Simulation summary

HSEsol run on RbCu2I3 (No. 63) finished: volume = 33.4 Å³/atom
r2SCAN+U run on Rb2MnBr6 (P-3m1) finished: largest atomic moment = 3.59 μB, magnetisation = 0.00 T, lead of parallel spins over the best other order = -7 meV per magnetic atom
r2SCAN run on Sr4CaPtCd2 (No. 69) finished: volume = 35.0 Å³/atom
r2SCAN+U run on FeO (No. 84) finished: volume = 11.4 Å³/atom; vs measured: FeO (R-3m): volume 10.04 Å³/atom (12 K, diffraction)
r2SCAN run on Li3Zn2OsO6 (No. 12) finished: largest atomic moment = 1.40 μB, magnetisation = 0.00 T, lead of parallel spins over the best other order = -48 meV per magnetic atom
r2SCAN run on LaAuSn (No. 186) finished: shear modulus = 36 GPa, Young's modulus = 94 GPa
r2SCAN run on Lu2InN3 (No. 164) finished: energy of formation = -1.35 eV/atom
HSE06 run on BiSc(BO3)2 (No. 155) finished: volume = 11.5 Å³/atom
r2SCAN run on Ra2YInO5 (No. 129) finished: density = 7.60 g/cm³, energy above competing phases = 43 meV/atom, cohesive energy = 5.36 eV/atom
r2SCAN+rVV10 run on Ca2CdSb2 (No. 62) finished: density = 4.95 g/cm³, energy above competing phases = -53 meV/atom, cohesive energy = 3.23 eV/atom
r2SCAN run on NiCoF4 (No. 14) finished: bulk modulus = 136 GPa
r2SCAN+U run on CsSr2Cr2F11 (No. 139) finished: computed band gap = 4.09 eV
PBE run on RbAg2VS4 (No. 121) finished: volume = 24.9 Å³/atom
r2SCAN+rVV10 run on PrAuBi2 (P4/nmm) finished: volume = 27.1 Å³/atom
r2SCAN run on MnCN2 (No. 166) finished: density = 3.46 g/cm³, cohesive energy = 5.41 eV/atom
r2SCAN run on Cs2AgSbCl6 double perovskite (Fm-3m) finished: density = 3.83 g/cm³, energy above competing phases = -11 meV/atom, cohesive energy = 2.98 eV/atom